Within PBEsol, BiAlF6 (R-3) (same cell size and shape as BiGaF6) is found to have a calculated E_g (direct) of 5.643 eV.
Within r2SCAN, ordered Hf0.5Zr0.5MoSi (Cm) (same cell size and shape as HfZrTa2Si2) is found to have a mean nearest-neighbour distance of 2.650 angstrom and a ⟨d_NN⟩ (Mo site, 15-fold coordination) of 3.096 angstrom.
ordered Cs0.5Na0.5SnSb (P-3m1) was studied in HSE06, where its density of states within about 0.2 eV of the Fermi energy equals 0.434 states/eV per atom.
ordered Mo0.25W0.75 (Immm) was studied in r²SCAN+SOC, where its density of states within about 0.2 eV of the Fermi energy equals 0.422 states/eV per atom and its Fermi-surface average of v_F equals 7.241 10⁵ m/s.
HgGaAlS3Se (P1) was studied in SevenNet-l3i5 (machine-learned potential), where its Hill-averaged shear modulus G_H equals 18.11 GPa, its Young's modulus (Voigt–Reuss–Hill average) equals 46.32 GPa, its Poisson's ratio ν_H in the Hill approximation equals 0.279, its longitudinal wave speed c_L in a polycrystal equals 3.585 km s⁻¹, its S-wave velocity of the polycrystalline material equals 1.986 km s⁻¹ and its Debye temperature from elastic wave velocities equals 227.1 K.
Within PBEsol, Cd3SnS2Te2 (P3m1) (pressure: 6 GPa) is found to have an average volume per atom of 27 A^3/atom.
CsRbHgGeSe4 (I222) was studied in r2SCAN, where its harmonic mean of the directional hole effective masses equals 0.719 m₀, its Γ-point frequency of the computational cell's topmost phonon branch equals 267.6 cm⁻¹ and its mixing enthalpy with respect to I-42m Rb2HgGeSe4 and I-42m Cs2HgGeSe4 equals 2.351 meV/atom.
Within AM05, Hf3Cu2Zn (P4/mmm) is found to have a density of states within about 0.2 eV of the Fermi energy of 1.202 states/eV per atom, a spin polarization near the Fermi level of -2.96 % and a highest spin magnetic moment among all atomic sites of 0.242 μ_B.
Within PET-OMat-S (machine-learned potential), AgMnO2 (C2/m) (ε_biax = +2% in the (100) plane) (remark: not the ground state; without LO-TO splitting) is found to have a highest-frequency Γ mode without LO–TO splitting of 568 cm⁻¹.
pyrochlore Cd2Ta2O7 was studied in HISS+SOC, where its calculated electronic band gap equals 4.5 eV. As measured, it has a band gap of 3.35 eV.
Within HSE06, LaCaSi4 (I-4m2) (remark: doubtful: it includes the strain energy of another functional's geometry) is found to have a heat of formation of -0.5 eV/atom.
Cu3Si2 (R-3m) (shear strain of +1.12% between the [0001] and [1-100] directions) was studied in PET-OMAD-S (machine-learned potential), where its wavenumber of the lowest-lying optical phonon at the Brillouin zone centre (negative if imaginary) equals 86.77 cm⁻¹.
Within r2SCAN, CuHg2BS4 (I-4) (uniaxially strained by +1.5% along [100]) is found to have a strain energy per atom of 0.789 meV/atom and a σ (uniaxial, tension positive) of 0.888 GPa.
Within PET-OMat-S (machine-learned potential), GaBP2 (P-4m2) is found to have a Hill-averaged shear modulus G_H of 75.32 GPa, a Young's modulus (Voigt–Reuss–Hill average) of 184.0 GPa, a C11 of 213.2 GPa, a C12 of 39.24 GPa, a C13 of 69.73 GPa and a C33 of 208.9 GPa.
YZnP (P-6m2) was studied in SevenNet-0 (machine-learned potential), where its bulk modulus K equals 74 GPa.
gamma-TeO2 was studied in optB88-vdW (remark: doubtful: it relaxed to a cell whose proportions differ from the given one's by over 8%), where its average volume per atom equals 16 A^3/atom. As measured, it has a volume of 15.23 Å³/atom (diffraction).
Within PET-OMAD-S+D3(BJ) (machine-learned potential), H3SI (R3m) is found to have a Γ-point frequency of the computational cell's topmost phonon branch of 2078 cm⁻¹.
Within r²SCAN+SOC, ordered Ga2Sb0.5P0.5Bi (I-4) (remark: doubtful: it includes the strain energy of another functional's geometry) is found to have a heat of formation of -0.1 eV/atom.
Within r²SCAN+rVV10, Ti5MoCo4 (P4/mmm) (-0.75% biaxial strain in the (110) plane) is found to have an average volume per atom of 13 A^3/atom.
Within LDA, ScSi2NbO8 (I-4m2) is found to have an average volume per atom of 10 A^3/atom.
Within PET-OMat-S (machine-learned potential), HfTi2Os3Al6 (Imm2) is found to have a heat of formation of -0.5 eV/atom.
Within rigid-ion Morse (force field), Ca2GeO4 (Pbam) is found to have a wavenumber of the lowest-lying optical phonon at the Brillouin zone centre (negative if imaginary) of 89.10 cm⁻¹.
ordered BaZr0.5Ti0.5N2 (P4mm) (+2.4% biaxial strain parallel to (001), zero out-of-plane strain) was studied in PBEsol, where its strain energy per atom equals 16.48 meV/atom and its average in-plane normal stress (+ tensile, − compressive) equals 6.450 GPa.
Within r2SCAN, YGaO3 (Pcca) is found to have a density ρ of 5.436 g/cm3, a mean nearest-neighbour distance of 1.906 angstrom, an a of 5.454 angstrom, a lattice parameter b of 5.184 angstrom, a c lattice constant of 8.928 angstrom and a ⟨d_NN⟩ (Y site, 4-fold coordination) of 2.245 angstrom.
ordered MnAs1.5P2.5 (P1) was studied in r2SCAN (remark: without LO-TO splitting), where its highest-frequency Γ mode without LO–TO splitting equals 463 cm⁻¹.
Within PBEsol, alpha-TiCr2 (ε_biax = +1.5% in the (001) plane) (remark: without LO-TO splitting) is found to have a highest-frequency Γ mode without LO–TO splitting of 413 cm⁻¹.
LaSc2Ga2N5 (R-3m) was studied in PBEsol, where its Debye temperature from elastic wave velocities equals 450.3 K.
LaAuO2 (R-3m) was studied in rSCAN, where its calculated E_g (direct) equals 2.861 eV.
Within r²SCAN+D3(BJ), GeInSbSe (P3m1) (same cell size and shape as GeGaSbSe) is found to have a wavenumber of the lowest-lying optical phonon at the Brillouin zone centre (negative if imaginary) of 41.47 cm⁻¹.
tetradymite-type Bi2Te2Se (shear strain of +3.6% between the [11-20] and [1-100] directions) was studied in rev-vdW-DF2, where its wavenumber of the lowest-lying optical phonon at the Brillouin zone centre (negative if imaginary) equals 37.07 cm⁻¹.
BaTiF6 (R-3m) (uniaxially strained by +1.2% along [11-20]) was studied in HSE06, where its calculated electronic band gap equals 6.7 eV.
ordered ScBr2I0.5Cl0.5 (Cm) was studied in PET-OMat-S+D3(BJ) (machine-learned potential), where its average volume per atom equals 31 A^3/atom.